DFT results

Calculations on nickel(IV) oxide (NiO2) in Fd-3m with PBE+D3(BJ) yield a crystal density of 4.854 g cm⁻³, an avg. NN distance r_NN of 1.878 Å, an a-axis length of 7.918 Å and a shortest interatomic distance involving Ni of 1.878 Å. With GGA-PBE, we obtain for Ga3AlN4 in Cm (Cm ordering, 29% unlike pairs) a crystal density of 5.284 g cm⁻³, an avg. NN distance r_NN of 1.943 Å, an a-axis length of 10.58 Å, a lattice constant b of 3.192 Å, a unit cell dimension c of 11.05 Å and a conventional unit cell angle β of 100.1 degrees. With r²SCAN, we obtain for AlBN2 in R3m a crystal density of 3.330 g cm⁻³, an avg. NN distance r_NN of 1.643 Å, an a-axis length of 2.853 Å, a unit cell dimension c of 13.97 Å and a first-shell ⟨d⟩ at the N site of 1.718 Å. With PBE+D3(BJ), we obtain for Sb2Te3 in Immm a crystal density of 6.813 g cm⁻³, an avg. NN distance r_NN of 3.080 Å, an a-axis length of 4.354 Å, a lattice constant b of 6.253 Å, a unit cell dimension c of 22.43 Å and a shortest interatomic distance involving Sb of 3.038 Å. Experimentally, Sb2Te3 (rhombohedral, R-3m) has a density of 6.5 g/cm³. Calculations on Pt2Pd2GeNi in Pmmm with GGA-PBEsol yield a crystal density of 12.99 g cm⁻³, an avg. NN distance r_NN of 2.475 Å, an a-axis length of 4.074 Å, a lattice constant b of 4.080 Å, a unit cell dimension c of 5.646 Å and an average distance from the Ni site to its 8 nearest neighbors of 2.476 Å. Calculations on RuPtNiSi6 in Imm2 with GGA-PBEsol yield a crystal density of 6.652 g cm⁻³, an avg. NN distance r_NN of 2.367 Å, an a-axis length of 3.888 Å, a lattice constant b of 5.683 Å, a unit cell dimension c of 11.83 Å and an average distance from the Pt site to its 8 nearest neighbors of 2.483 Å. Calculations on lithium fluoride (LiF) (+0.8% [001] uniaxial strain) with GGA-PBEsol yield a crystal density of 2.685 g cm⁻³, an avg. NN distance r_NN of 1.995 Å, a shortest center-to-vertex distance in the Li coordination polyhedron of 1.995 Å, a longest Li–neighbour distance in the first coordination sphere of 2.015 Å and an average lateral strain of -0.205 %. Measurements on unstrained LiF (Fm-3m) find a density of 2.635 g/cm³ (298 K). With GGA-PBE, we obtain for lithium hexafluoromolybdate(IV) (Li2MoF6) in P42/mnm a crystal density of 3.525 g cm⁻³, an avg. NN distance r_NN of 1.995 Å, an a-axis length of 4.741 Å, a unit cell dimension c of 9.380 Å and an average distance from the Mo site to its 6 nearest neighbors of 1.977 Å. Experimentally, Li2MoF6 (P42/mnm) has a = 4.686, c = 9.191 Å (diffraction). With r²SCAN, we obtain for Mg3Zn5Te8 in Pmm2 (Pmm2 ordering, 58% unlike pairs) a crystal density of 4.843 g cm⁻³, an avg. NN distance r_NN of 2.676 Å, an a-axis length of 4.402 Å, a lattice constant b of 17.65 Å and a unit cell dimension c of 6.269 Å. With r²SCAN, we obtain for SrInAl2As in P3m1 a crystal density of 4.272 g cm⁻³, an avg. NN distance r_NN of 2.790 Å, an a-axis length of 4.401 Å, a unit cell dimension c of 7.680 Å and an average distance from the In site to its 4 nearest neighbors of 2.686 Å. With DFT-LDA, we obtain for ScInAl2N4 in P3m1 a crystal density of 4.536 g cm⁻³, an avg. NN distance r_NN of 1.950 Å, an a-axis length of 3.285 Å, a unit cell dimension c of 21.14 Å and an average distance from the In site to its 4 nearest neighbors of 2.096 Å. Calculations on YGaAl2O6 in Cm with GGA-PBEsol yield a crystal density of 4.578 g cm⁻³, an avg. NN distance r_NN of 1.862 Å, an a-axis length of 12.25 Å, a lattice constant b of 3.151 Å, a unit cell dimension c of 5.884 Å and a conventional unit cell angle β of 99.62 degrees.